DFT results

Crystal & Symmetry & Case & expt. & Functional & Calculated direct gap E_g,dir [eV] \\
\hline
(100) TiO2-II surface & Pbcn & film 9.2 angstroms in thickness & bulk TiO2 (anatase, I41/amd): smallest direct gap = 3.98 eV (experiment quoted from earlier work) & HSE03 & 3.579 \\
In2PSb & P3m1 & (11-20) surface, 4.4 Å film & - & GGA-PBEsol & 1.556 \\
Y2O3 & - & thin film exposing the (0001) face, ~10 Å thick, outermost Y replaced by Ga & - & HSE06@PBE & 5.593 \\
(11-20) PbSb2O6-type CaSb2O6 surface & - & film 10.5 angstroms in thickness & - & HSE06@PBE & 3.571 \\
AlAs & - & thin film exposing the (110) face, ~12 Å thick, outermost As replaced by Sb & - & rSCAN & 1.226 \\
(11-20) ordered Sc0.5Ga0.5N surface & P3m1 & film 5.0 angstroms in thickness & - & DFT-LDA & 1.596 \\
B4 MgSe & - & - & MgSe (zincblende, F-43m): band gap = 4.0 eV & HSE06@PBE & 3.566 \\
(001) SnGe2O6 surface & C2/c & film 8.0 angstroms in thickness & - & PBE+D3(BJ) & 0.998 \\